First-principles data

delta-molybdenum mononitride (P63mc), Cl replacing N (site 2 of 2), on 1 of 16 sublattice sites
functional: GGA-PBE
lattice constant a: 5.790 Å
lattice constant c: 5.744 Å
mean distance from the doped site to its 6 nearest neighbours: 2.412 Å
change in volume per atom: 2.974 %

Hf2ZrCN2 (P3m1)
functional: GGA-PBEsol
lattice constant a: 3.225 Å
lattice constant c: 7.873 Å

Sr2AgAuP2 (strontium silver gold phosphide) (P-6m2)
functional: GGA-PBE
lattice constant a: 4.395 Å
lattice constant c: 8.472 Å

Pt5Cu3Al2 (C2/m), Au substituting for Pt (next to 6 Cu and 6 Pt), 1 in 15
functional: GGA-PBEsol
lattice constant a: 4.837 Å
lattice constant b: 13.94 Å
lattice constant c: 4.433 Å
mean distance from the doped site to its 12 nearest neighbours: 2.717 Å
change in volume per atom: 0.602 %

Ti3Nb3Al2C4 (P-3m1), In substituting for Al, 25% In
functional: GGA-PBEsol
lattice constant a: 3.088 Å
lattice constant c: 18.89 Å
mean distance from the doped site to its 12 nearest neighbours: 3.048 Å
change in volume per atom: 1.268 %

HfGeSi2O8 (I-4m2)
functional: GGA-PBE
lattice constant a: 6.429 Å
lattice constant c: 6.037 Å
density: 5.794 g/cm³
mean distance to the nearest neighbour: 1.710 Å
mean distance from Ge to its 8 nearest neighbours: 2.135 Å

scheelite-type bismuth orthoarsenate
functional: GGA-PBE
lattice constant a: 5.165 Å
lattice constant c: 11.89 Å
density: 7.287 g/cm³
mean distance to the nearest neighbour: 1.859 Å
shortest distance between two atoms: 1.744 Å
measured: a = 5.08, c = 11.7 Å (tetragonal), density = 7.64 g/cm³ (tetrarooseveltite, scheelite type, from X-ray cell)

CaMg3O8 (R-3)
functional: LDA
lattice constant a: 6.911 Å
lattice constant c: 8.533 Å

PbGe7 (lead germanide) (Pmm2), As replacing Ge (site 4 of 5), on 1 of 28 sublattice sites
functional: r²SCAN
lattice constant a: 4.109 Å
lattice constant b: 8.327 Å
lattice constant c: 5.869 Å
mean distance from the doped site to its 4 nearest neighbours: 2.634 Å
change in volume per atom: 0.896 %

rock-salt GaN (Fm-3m)
functional: GGA-PBE
lattice constant a: 4.273 Å
density: 7.127 g/cm³
mean distance to the nearest neighbour: 2.137 Å
mean distance from N to its 6 nearest neighbours: 2.137 Å
measured: GaN (hexagonal, P63mc): density = 6.108 g/cm³

ordered Mg0.25Zn0.75O (Amm2)
functional: LDA
lattice constant a: 3.231 Å
lattice constant b: 7.702 Å
lattice constant c: 7.692 Å
density: 4.936 g/cm³
mean distance to the nearest neighbour: 1.922 Å
shortest distance between two atoms: 1.917 Å

ordered SrHf0.5Zr0.5O3 (I4/m)
functional: LDA
lattice constant a: 5.668 Å
lattice constant c: 8.240 Å
density: 6.787 g/cm³
mean distance to the nearest neighbour: 2.156 Å
mean distance from O to its 2 nearest neighbours: 2.062 Å

AlB2-type TiB2 (P6/mmm)
functional: r²SCAN
lattice constant a: 3.027 Å
lattice constant c: 3.228 Å
measured: a = 3.03 Å (hexagonal)

InGaSe2 (P3m1)
functional: PBE+D3(BJ)
lattice constant a: 3.893 Å
lattice constant c: 16.25 Å
density: 5.333 g/cm³
mean distance to the nearest neighbour: 2.570 Å
mean spacing of the layers: 8.125 Å

NbMoS4, sheet, under -1% of biaxial strain in its plane
functional: GGA-PBE
lattice constant a: 3.244 Å
lattice constant b: 5.623 Å
height between the outermost atoms: 3.149 Å

ordered Mg0.5Zn0.5O (P3m1), Ga replacing Zn (site 1 of 2), doped with 12.5% gallium
functional: GGA-PBEsol
lattice constant a: 3.267 Å
lattice constant c: 10.35 Å
mean distance from the doped site to its 4 nearest neighbours: 1.897 Å
change in volume per atom: 0.848 %

CoNiSi4 (cobalt nickel silicide) (Pmmn), Al replacing Si (10-fold site), on 1 of 16 sublattice sites
functional: GGA-PBEsol
lattice constant a: 3.789 Å
lattice constant b: 5.360 Å
lattice constant c: 7.542 Å
mean distance from the doped site to its 10 nearest neighbours: 2.545 Å
change in volume per atom: 0.942 %

Hf2Zr3S10, P substituting for S (site 2 of 5) in a sheet, 1 in 20
functional: r²SCAN
lattice constant a: 3.660 Å
lattice constant b: 15.99 Å
height between the outermost atoms: 2.993 Å
mean distance from the doped site to its 3 nearest neighbours: 2.578 Å
change in area per atom: -0.614 %

InGaP2 (Pm), C substituting for P (site 4 of 6), 1 in 12
functional: GGA-PBEsol
lattice constant a: 6.809 Å
lattice constant b: 3.943 Å
lattice constant c: 9.741 Å
mean distance from the doped site to its 4 nearest neighbours: 2.109 Å
change in volume per atom: -3.874 %

MgZn2O3 (P3m1)
functional: GGA-PBEsol
lattice constant a: 3.227 Å
lattice constant c: 7.858 Å
density: 4.760 g/cm³
mean distance to the nearest neighbour: 1.968 Å
shortest distance between two atoms: 1.962 Å

aluminium thiophosphate (I222), I replacing S, doped with 6.25% iodine
functional: rev-vdW-DF2
lattice constant a: 5.580 Å
lattice constant b: 5.746 Å
lattice constant c: 9.485 Å
mean distance from the doped site to its 2 nearest neighbours: 2.794 Å
change in volume per atom: 5.044 %

In6PSb5 (Pm)
functional: GGA-PBEsol
lattice constant a: 7.866 Å
lattice constant b: 4.534 Å
lattice constant c: 11.10 Å

3R-CuRhO2
functional: GGA-PBE
lattice constant a: 3.122 Å
lattice constant c: 17.15 Å
density: 6.826 g/cm³
mean distance to the nearest neighbour: 1.906 Å
shortest distance between two atoms: 1.853 Å
measured: a = 3.082, c = 17.094 Å (powder X-ray diffraction at room temperature)

ordered Sc0.5Al0.5N (P3m1), Ge replacing N (next to 3 Al and 1 Sc), on 1 of 18 sublattice sites
functional: GGA-PBE
lattice constant a: 3.398 Å
lattice constant c: 5.242 Å
mean distance from the doped site to its 4 nearest neighbours: 2.455 Å
change in volume per atom: 4.410 %